Within r²SCAN+rVV10 with HSE06 band edges, interstitial H (H_{i}) in Cd3HgSe4 (space group P-43m, cubic) is found to have a (1+/0) thermodynamic transition level above the valence band edge of 1.06 eV and a donor ionization energy (1+/0) of 0.01 eV. Within r²SCAN with HSE06 band edges, a native O interstitial (O_{i}) in O6Sc2W (space group P42/mnm, tetragonal) (remark: further charges may be stable) is found to have a (0/2-) thermodynamic transition level above the valence band edge of 1.98 eV and a (0/2-) thermodynamic transition level below the conduction band edge of 1.96 eV. The (010) surface of SnGeTe2 (space group Pm) (ending in half a plane of GeTe over SnTe, from the bulk band edges) was studied in HSE, where its electron affinity equals 4.1 eV. Within r²SCAN with HSE06 band edges, Ca2GeO4 (space group Pnma, orthorhombic) (remark: only lower bounds) is found to have a p-type doping limit above the VBM of 0.96 eV and an n-type Fermi-level limit below the conduction band edge of 0.23 eV. A neutral vacancy on the N sublattice (V_{N}) in In2NZr4 (space group I41/amd, tetragonal) (N-rich) was studied in r²SCAN, where its unrelaxed formation energy E_f equals 4.33 eV and its ΔM_tot equals 0.0 μB. Within HSE, ILuO (space group P4/nmm, tetragonal) is found to have a calculated electronic band gap of a single layer of 4.24 eV. Within r²SCAN, the (010) facet of BCuSSe (space group Cc, monoclinic) (outermost layer Se, subsurface Cu) is found to have a change in distance of the outermost Se atoms from the slab midplane on relaxation of 0.38 angstrom. Within r²SCAN, a random substitutional alloy of CuxAg1−xAlSe2 (x = 0.125) (space group I-42d, tetragonal) is found to have a mean nearest-neighbour Cu–Se distance of 2.47 angstrom and a mean nearest-neighbour Ag–Se distance of 2.65 angstrom. Within HSE, a vacancy–Ti defect pair (V_{Hf}–Ti_{Hf}) in m-HfO2 (remark: some electrons of Ti_Hf–v_Hf(-5) may be the host's own; Ti_Hf–v_Hf(-5) may not be converged; Ti_Hf–v_Hf can rearrange into a lower defect; shallow levels aren't counted) is found to have a lowest stable q of -5 e. When O3SrTi (cubic perovskite, Pm-3m) is measured, the ionisation energy is 7.5 eV ((001) face, photoelectron spectroscopy). Within r²SCAN, the (100) facet of antiferrodistortive O3SrTi (outermost layer O, subsurface SrTiO, from the bulk band edges) is found to have an ionization potential of 6.4 eV. Within r²SCAN with HSE06 band edges, interstitial W in YWN3 (space group C2/c) (in the growth that favours it most) (remark: further charges may be stable) is found to have a formation energy with the Fermi level at midgap of 2.47 eV. Within r²SCAN with HSE06 band edges, Cl on S's site in BiIrS (space group P213) (remark: further charges may be stable) is found to have a (1+/0) thermodynamic transition level above the valence band edge of 1.39 eV and a donor ionization energy (1+/0) of 0.01 eV. A Ga–F defect pair (Ga_{Sn}–F_{O}) in α-OSn was studied in HSE, where its metastable (2+/1+) thermodynamic transition level above the valence band edge equals 0.50 eV and its metastable (2+/1+) thermodynamic transition level below the conduction band edge equals 0.11 eV. A vacancy on the N sublattice (V_{N}) in Ba2N2Zn (space group I4/mmm, tetragonal) was studied in r²SCAN with HSE06 band edges (remark: further charges may be stable), where its (1+/0) thermodynamic transition level above the valence band edge equals 1.26 eV and its donor ionization energy (1+/0) equals 0.01 eV. A neutral vacancy on the Pd sublattice (V_{Pd}) in Pd2Se3Tl (space group P-3m1, trigonal) (site 3e at 0.5 0 0, Pd-rich) was studied in r²SCAN, where its E_f equals 1.9 eV. Cl3Ti (space group P-1, triclinic) was studied in r²SCAN+U+rVV10, where its exfoliation energy normalised by in-plane area equals 11.9 meV/Å², its exfoliation energy E_exf equals 49 meV atom⁻¹, its ionisation energy of the monolayer equals 6.64 eV and its depth of the monolayer conduction band minimum below the vacuum level equals 4.85 eV.